Calculated properties

According to DFT-PBE, hexagonal diamond elemental silicon in P63/mmc has a volume of 20.4 Å³ per atom. Experiment gives Si (Fd-3m) a volume of 20.02 Å³/atom (diffraction).
According to PBE+U, AlCu2InO4 in P-3m1 (at the lattice parameters of Cu2GaAlO4) has a mean electron effective mass of 0.43 electron masses.
According to DFT-PBEsol, GeO6PbTi2 in P4/mmm (at 5 GPa) has a hole mass (harmonic mean over directions) of 0.398 m_e.
According to DFT-PBE, Ga2S2Se in Imm2 has a longest distance from Ga to its first shell of neighbours of 2.371 Å.